crystal  space group  system  functional  remark  result  lab value
Ga2Al2N3As  #156  lattice parameters set to Ga2Al2N3P values  SCAN  -  density of states within about 0.2 eV of the Fermi energy 0.130 states/eV per atom  -
ordered Ta0.5Nb0.5P  #123  -  TPSS  doubtful  density of states within about 0.2 eV of the Fermi energy 0.692 states/eV per atom; mean Fermi velocity ⟨vF⟩ 6.160 10⁵ m/s  -
Ag  #225  -  PBE  -  density of states within about 0.2 eV of the Fermi energy 0.275 states/eV per atom; mean Fermi velocity ⟨vF⟩ 13.91 10⁵ m/s  -
Rb2MoHgF6  #225  -  vdW-DF-cx  -  density of states within about 0.2 eV of the Fermi energy 0.762 states/eV per atom; spin polarization P close to the Fermi level 100 %; largest atomic spin magnetic moment 1.549 Bohr magnetons  -
Nb3Co3Ge2Si  #189  -3% biaxial strain parallel to (10-10)  PBE  -  density of states within about 0.2 eV of the Fermi energy 0.857 states/eV per atom; largest atomic spin magnetic moment 0.000 Bohr magnetons  -
Sr2FeVO6  #123  at 16 GPa  PBE  -  density of states within about 0.2 eV of the Fermi energy 0.242 states/eV per atom; spin polarization P close to the Fermi level -39.91 %; largest atomic spin magnetic moment 2.490 Bohr magnetons  -
C15 KBi2  -  +1.2% biaxial strain parallel to (001)  rSCAN  doubtful  density of states within about 0.2 eV of the Fermi energy 0.594 states/eV per atom  -
KWO3  #221  -  optB86b-vdW  -  density of states within about 0.2 eV of the Fermi energy 0.208 states/eV per atom  -
rock-salt LaSb  -  -  LDA  -  density of states within about 0.2 eV of the Fermi energy 0.137 states/eV per atom  -
ordered Si0.5Sn0.5  #221  -  SCAN  -  density of states within about 0.2 eV of the Fermi energy 0.519 states/eV per atom; mean Fermi velocity ⟨vF⟩ 13.93 10⁵ m/s  -
AuIn2  #225  -  PBEsol  -  density of states within about 0.2 eV of the Fermi energy 0.347 states/eV per atom; mean Fermi velocity ⟨vF⟩ 11.42 10⁵ m/s; Tm 719.8 K  melting point 814 K
AuAlH4  #65  lattice parameters set to AuGaH4 values  rev-vdW-DF2  -  density of states within about 0.2 eV of the Fermi energy 0.011 states/eV per atom  -